Calculations on rocksalt lead(II) telluride with vdW-DF2 yield a speed of sound for longitudinal waves of 2.90 km s⁻¹, a shear sound velocity of 1.69 km s⁻¹ and a θ_D of 159 K. As measured, it has a longitudinal speed of sound of 2.91 km/s (300 K, ultrasonic pulse-echo), a transverse speed of sound of 1610 m/s (300 K, ultrasonic pulse-echo) and a Debye temperature of 176.7 K (rock salt, 0 K, from elastic constants, ultrasonic wave velocity).

With rVV10, we obtain for cubic MnIrSn (F-43m) (remark: in its own antiferromagnetic order) a magnetic moment of 0.00 Bohr magnetons per atom.

Calculations on rocksalt lithium bromide (single point on the r2SCAN geometry) with diffusion Monte Carlo yield an energy required to separate the solid into free neutral atoms of 3.29 eV per atom. Experiment gives it a cohesive energy of 3.23 eV per atom (NaCl type).

Calculations on bixbyite In2O3 (Ia-3) (on the r2SCAN structure) with r²SCAN with independent particles and G0W0's gap yield an electronic dielectric constant of 3.88. Measurements on it find an electronic permittivity of 3.95.